At the r2SCAN level, cubic dicalcium germanide shows a mean atomic volume of 31 Å3/atom. In the lab, Ca2Ge (P63mc) shows a volume of 31.39 Å³/atom (diffraction).
At the r2SCANh level, InGa4Al5Sb8As2 (#3) shows a mean atomic volume of 28 Å3/atom.
According to r2SCAN, Ba3Al2Sb4 (#43) has a mean atomic volume of 34 Å3/atom.
According to r2SCAN+U, columbite nickel niobate has a mean atomic volume of 11 Å3/atom. As measured, NiNb2O6 (Pbcn) has a volume of 11.16 Å³/atom (diffraction).